[PBEsol] Y2O2Se (P-3m1) (remark: without LO-TO splitting): highest phonon wavenumber at q = 0 (without LO–TO splitting) = 455 cm⁻¹
[PET-MAD-S 1.6 (machine-learned potential)] ordered Ge0.8Sn0.2S0.2Se0.8 (R3m), uniaxial strain ∥ [1-100]: +0.75% (remark: without LO-TO splitting): highest phonon wavenumber at q = 0 (without LO–TO splitting) = 258 cm⁻¹
[GFN1-xTB (tight binding)] MoN6Ti5 (P4/mmm) (remark: without LO-TO splitting): highest phonon wavenumber at q = 0 (without LO–TO splitting) = 398 cm⁻¹
[r²SCAN] AgLaTe (P4/nmm), uniaxial strain ∥ [100]: -1.5% (remark: without LO-TO splitting): highest phonon wavenumber at q = 0 (without LO–TO splitting) = 142 cm⁻¹
[PET-OMAD-S (machine-learned potential)] Hf5BN4 (I4/m), at 3 GPa (remark: without LO-TO splitting): highest phonon wavenumber at q = 0 (without LO–TO splitting) = 679 cm⁻¹
[r²SCAN] Ta3Fe (P4/mmm) (remark: without LO-TO splitting): highest phonon wavenumber at q = 0 (without LO–TO splitting) = 239 cm⁻¹
[PBEsol] aluminum antimonide (P6_3/mmc), (0001) biaxial strain, ε∥ = +2%, ε⊥ = 0 (remark: without LO-TO splitting): highest phonon wavenumber at q = 0 (without LO–TO splitting) = 281 cm⁻¹ [measured: unstrained AlSb (F-43m): highest zone-centre phonon = 319 cm⁻¹ (infrared reststrahlen reflectivity)]
[PBEsol] ordered K3AgI0.5Br1.5 (C2) (remark: without LO-TO splitting): highest phonon wavenumber at q = 0 (without LO–TO splitting) = 131 cm⁻¹
[PBEsol] ordered CdS0.375Se0.625 (R3m) (remark: without LO-TO splitting): highest phonon wavenumber at q = 0 (without LO–TO splitting) = 286 cm⁻¹
[r²SCAN] brownmillerite barium indate (remark: without LO-TO splitting): highest phonon wavenumber at q = 0 (without LO–TO splitting) = 643 cm⁻¹
[PBEsol] Y2C (Cmcm) (remark: without LO-TO splitting): highest phonon wavenumber at q = 0 (without LO–TO splitting) = 467 cm⁻¹
[PBEsol] AuNi4Zr (F-43m) (remark: without LO-TO splitting): highest phonon wavenumber at q = 0 (without LO–TO splitting) = 375 cm⁻¹